First-principles data

Formula, Space group, Case, Method, Average volume per atom [Å³ per atom], experimental value
Sc2In2P3F3, "C2, no. 5", -3% uniaxial strain along [010], PET-MAD-S 1.6 (machine-learned potential), 20.4, -
CrO2Cl2, "P21, no. 4", at 0.5 GPa, HSE06+D3, 21.6, -
Nb5Ni, "Cmmm, no. 65", +1% uniaxial strain along [001], MACE-MPA-0 (machine-learned potential), 17.0, unstrained Nb5Ni (Fd-3m): volume = 16.44 Å³/atom (diffraction)
ScOs2, Fd-3m, -, r2SCAN, 16.6, -
BaSn2, "Pnma, no. 62", -, HSE06, 37.0, "BaSn2 (P-3m1): volume = 34.65 Å³/atom (293 K, diffraction)"
Sc2FeAl4Sn2, "I4/mmm, no. 139", -, MACE-MPA-0 (machine-learned potential), 18.8, -
InAl3As4, "P2/c, no. 13", -, PBEsol, 19.3, -
Al6N3P2As, "Pmm2, no. 25", at 4 GPa, PBEsol, 12.1, -
WCu3, "I4/mmm, no. 139", -, r2SCAN, 12.6, -
EuAg2Si2, "I4/mmm, no. 139", -1.6% biaxial strain in the (110) plane, PET-OMat-S (machine-learned potential), 19.4, unstrained EuAg2Si2 (I4/mmm): volume = 19.48 Å³/atom (diffraction)
In2GaPSb2, "I-4m2, no. 119", -, PBEsol, 29.4, -
Hf3Zr3GeSi2, "P-62m, no. 189", +1% biaxial strain in the (11-20) plane, PBEsol, 19.3, -
ZrV2N, "Cmmm, no. 65", at 15 GPa, SevenNet-l3i5 (machine-learned potential), 12.7, -
CsHgNO3Cl2, "P63/mmc, no. 194", -0.5% biaxial strain in the (10-10) plane, HSE06, 23.7, -
La3CuZrS7, "P63, no. 173", -, r2SCAN, 24.1, -
Cd2Hg2Te3S, "P1, no. 1", -1% uniaxial strain along [001], Stillinger-Weber (force field), 31.3, -
C22H18N4O6S2, "P21/c, no. 14", +0.5% uniaxial strain along [100], r²SCAN+D3(BJ), 9.8, "unstrained C22H18N4O6S2 (P21/c): volume = 9.99 Å³/atom (123 K, diffraction)"
MgCdPbHgSe4, I-4, at 4.5 GPa, r2SCAN, 28.4, -
BaMg2LaFe, P4/mmm, P4/mmm order, r2SCAN, 28.3, -
Sn7Se5Te2, "R-3m, no. 166", -, MACE-MPA-0 (machine-learned potential), 29.0, -
face-centered cubic Pd, -, +0.75% biaxial strain in the (111) plane, PET-MAD-S 1.6 (machine-learned potential), 15.0, unstrained Pd (Fm-3m): volume = 14.71 Å³/atom (diffraction)
Cu2HgGeS4, "Pmn21, no. 31", at 12 GPa, HSE06, 17.8, Cu2HgGeS4 (I-42m) at ambient pressure: volume = 19.84 Å³/atom (diffraction)
VNb2TiN4, "P3m1, no. 156", -, r2SCAN, 10.0, -
calcium ferrite-type CaAl2O4, Pnma, -, PBEsol, 9.4, CaAl2O4 (P21/c): volume = 12.73 Å³/atom (diffraction)
PtMo2Se2Te4, "P-6m2, no. 187", -2% biaxial strain in the (0001) plane, r²SCAN+rVV10, 24.7, -
C3H3ClN2O3, "P21/m, no. 11", -, rVV10, 11.2, -
CGe13Si2, "P3m1, no. 156", -1% biaxial strain in the (0001) plane, PBEsol, 20.8, -
post-perovskite MgGeO3, -, -, r2SCAN, 9.1, "MgGeO3 (C2/c): volume = 10.88 Å³/atom (293 K, diffraction)"
ScZrNO2, "I212121, no. 24", -, r2SCAN, 12.5, -
Ga5N2P2As, "Imm2, no. 44", +2% uniaxial strain along [010], MACE-MPA-0 (machine-learned potential), 17.4, -
VNi2Al, P4/mmm, -2% biaxial strain in the (001) plane, MS-PBEl, 11.6, -
HfTiVTe6, "P3m1, no. 156", +1.6% biaxial strain in the (0001) plane, r²SCAN+D3(BJ), 28.1, -